Simulation summary

Within PBE+U, MnFeGeO4 (Imma) is found to have a lattice constant a of 6.053 Å, a lattice constant b of 12.18 Å and a cell length c of 8.800 Å.
CdRbCl2Br (P4/mmm) (+1% uniaxial strain along [001]) was studied in DFT-HSE06, where its lattice constant a equals 5.232 Å, its cell length c equals 5.601 Å, its D_calc equals 3.776 g/cm3, its nearest-neighbor distance averaged over all atoms equals 2.870 Å, its min. Cd–1NN distance equals 2.616 Å and its largest Cd–ligand distance in the first coordination shell equals 2.801 Å.
Within r²SCAN+rVV10, SnC2N2Se2 (P-1) is found to have a lattice constant a of 5.014 Å, a lattice constant b of 5.812 Å, a cell length c of 10.37 Å, a D_calc of 3.711 g/cm3 and a nearest-neighbor distance averaged over all atoms of 1.494 Å.
CoV11 (Immm) (-2.4% uniaxial strain along [001]) was studied in DFT-r2SCAN, where its lattice constant a equals 4.302 Å, its lattice constant b equals 5.957 Å, its cell length c equals 12.01 Å, its D_calc equals 6.681 g/cm3, its nearest-neighbor distance averaged over all atoms equals 2.481 Å and its min. V–1NN distance equals 2.479 Å.
IrCu3 (C2/m) (+1% biaxial strain in the (001) plane) was studied in DFT-r2SCAN, where its lattice constant a equals 8.743 Å, its lattice constant b equals 2.645 Å, its cell length c equals 4.421 Å, its D_calc equals 12.77 g/cm3, its nearest-neighbor distance averaged over all atoms equals 2.563 Å and its min. Cu–1NN distance equals 2.558 Å.
Experimentally, unstrained WSe2 (hexagonal, P63/mmc) has a density of 9 g/cm³. Within HSE06+D3, WSe2 (P-6m2) (-1.5% biaxial strain in the (0001) plane) is found to have a lattice constant a of 3.217 Å, a cell length c of 20.39 Å, a D_calc of 9.315 g/cm3, a nearest-neighbor distance averaged over all atoms of 2.506 Å, a min. W–1NN distance of 2.505 Å and a largest W–ligand distance in the first coordination shell of 2.506 Å.
In the lab, unstrained Sb4Te3 (laitakarite type, R-3m) shows a = 4.26, c = 41.55 Å. Within DFT-r2SCAN, Sb4Te3 (R-3m) (-1.5% uniaxial strain along [11-20]) is found to have a lattice constant a of 4.311 Å, a cell length c of 43.89 Å, a D_calc of 6.194 g/cm3, a nearest-neighbor distance averaged over all atoms of 2.998 Å, a min. Sb–1NN distance of 2.909 Å and a largest Sb–ligand distance in the first coordination shell of 3.179 Å.
Hf2VS2Se4 (P-3m1) (-1.6% uniaxial strain along [0001]) was studied in r²SCAN+D3(BJ), where its lattice constant a equals 3.621 Å, its cell length c equals 17.72 Å, its D_calc equals 6.501 g/cm3, its nearest-neighbor distance averaged over all atoms equals 2.557 Å, its min. S–1NN distance equals 2.524 Å and its largest S–ligand distance in the first coordination shell equals 2.524 Å.
Within DFT-PBEsol, ZrSb (P2_13) is found to have a lattice constant a of 5.611 Å, a D_calc of 8.009 g/cm3 and a nearest-neighbor distance averaged over all atoms of 2.919 Å.
Al5NPAs3 (R3m) was studied in DFT-HSE06, where its lattice constant a equals 3.814 Å, its cell length c equals 46.86 Å, its D_calc equals 3.416 g/cm3, its nearest-neighbor distance averaged over all atoms equals 2.264 Å, its min. As–1NN distance equals 2.387 Å and its largest As–ligand distance in the first coordination shell equals 2.443 Å.
When NbPt3 (P21/m) is measured, b = 5.537 Å (on the paper's own axes). NbPt3 (P21/m) was studied in DFT-r2SCAN, where its lattice constant a equals 4.898 Å, its lattice constant b equals 5.571 Å, its cell length c equals 9.347 Å, its D_calc equals 17.97 g/cm3, its nearest-neighbor distance averaged over all atoms equals 2.759 Å and its angle β between the conventional lattice vectors a and c equals 100.6 deg.
When MgGeO3 (ilmenite, R-3) is measured, the density is 4.97 g/cm³. Within HSE06+D3, MgGeO3 (P2_1/m) is found to have a lattice constant a of 5.523 Å, a lattice constant b of 2.974 Å, a cell length c of 7.459 Å, a D_calc of 3.966 g/cm3, a nearest-neighbor distance averaged over all atoms of 1.785 Å and an angle β between the conventional lattice vectors a and c of 97.92 deg.
In the lab, WBi2O6 (Aea2) shows a = 5.461 Å (nanostructure, powder XRD, on the paper's own axes). In the lab, unstrained WBi2O6 (Pca21) shows a density of 9.5 g/cm³. Within DFT-HSE06, WBi2O6 (Aea2) (-3% biaxial strain in the (001) plane) is found to have a lattice constant a of 5.326 Å, a lattice constant b of 16.18 Å, a cell length c of 5.605 Å, a D_calc of 9.594 g/cm3, a nearest-neighbor distance averaged over all atoms of 1.963 Å and a min. O–1NN distance of 1.782 Å.
FeSi5 (I4/mcm) (-1% biaxial strain in the (001) plane) was studied in DFT-r2SCAN, where its lattice constant a equals 5.757 Å, its cell length c equals 9.206 Å, its D_calc equals 4.273 g/cm3, its nearest-neighbor distance averaged over all atoms equals 2.351 Å, its min. Si–1NN distance equals 2.302 Å and its largest Si–ligand distance in the first coordination shell equals 2.689 Å.
Within DFT-r2SCAN, CdMgGe2As4 (P1) is found to have a lattice constant a of 7.009 Å, a lattice constant b of 7.017 Å, a cell length c of 13.35 Å, a D_calc of 4.840 g/cm3 and a nearest-neighbor distance averaged over all atoms of 2.488 Å.
Within DFT-r2SCAN, Cu2LiSbSe4 (I-42m) is found to have a lattice constant a of 5.781 Å, a cell length c of 11.25 Å, a D_calc of 5.050 g/cm3 and a nearest-neighbor distance averaged over all atoms of 2.445 Å.